{"compound": "LiScF4(001)", "space_group": "I41/a, no. 88", "system": "12.5 Å slab", "method": "r²SCAN", "conduction band minimum below the vacuum level [eV]": 2.99}
{"compound": "MgZn6S3Te4", "space_group": "Cm, no. 8", "system": "I substituting for Te (I_Te) (site 3 of 4), 1 of 12 replaced", "method": "HSE06", "remark": "doubtful: it includes the strain energy of another functional's geometry", "ΔE_sub [eV]": 1.65}
{"compound": "Cd6SSe5", "space_group": "Cmmm, no. 65", "system": "neutral Cd monovacancy (V_Cd) (site 2 of 4), 24-atom supercell", "method": "r²SCAN", "average DOS within approximately ±0.4 eV of the Fermi level [states/eV per atom]": 0.506}
{"compound": "HgZn2S2Se(11-20)", "space_group": "P3m1, no. 156", "system": "4.0 Å slab", "method": "HSE06", "calculated band gap Eg [eV]": 2.97}
{"compound": "V3P", "space_group": "Pm-3n", "method": "GAM", "average DOS within approximately ±0.4 eV of the Fermi level [states/eV per atom]": 0.784}
{"compound": "Cr2Co(001)", "space_group": "I4/mmm, no. 139", "system": "11.1 Å slab", "method": "HSE12", "remark": "doubtful: it includes the strain energy of another functional's geometry", "surface energy [J m⁻²]": 3.89}
{"compound": "GaAl3As2P2", "space_group": "Pm, no. 6", "system": "neutral Ga monovacancy (V_Ga), 32-atom supercell", "method": "LAK", "net magnetic moment of the simulation cell (spin only) [Bohr magnetons]": 3, "largest single-site spin moment (m_max) [Bohr magnetons]": 0.311}
{"compound": "In2AlAs2Sb", "space_group": "Cm", "system": "(010) surface, 10.8 Å film", "method": "LDA", "remark": "doubtful: it includes the strain energy of another functional's geometry", "surface energy [J m⁻²]": 0.62}
{"compound": "MgZrSb(001)", "space_group": "P4/nmm, no. 129", "system": "14.7 Å slab", "method": "SOGGA", "average DOS within approximately ±0.2 eV of the Fermi level [states/eV per atom]": 0.309}
{"compound": "In(001)", "space_group": "P4132, no. 213", "system": "8.1 Å slab", "method": "WC", "E_vac − EF [eV]": 3.81, "measured": "In (I4/mmm): work function = 4.12 eV"}
{"compound": "BaFeS2O8", "space_group": "P-3", "system": "neutral S vacancy, 36-atom cell, from the pure elements", "method": "SOGGA11", "remark": "doubtful: it includes the strain energy of another functional's geometry", "formation enthalpy [eV]": 6.62}
{"compound": "Ni4Cu4Zn", "space_group": "I4/mmm, no. 139", "method": "PBEsol", "average DOS within approximately ±0.4 eV of the Fermi level [states/eV per atom]": 0.999}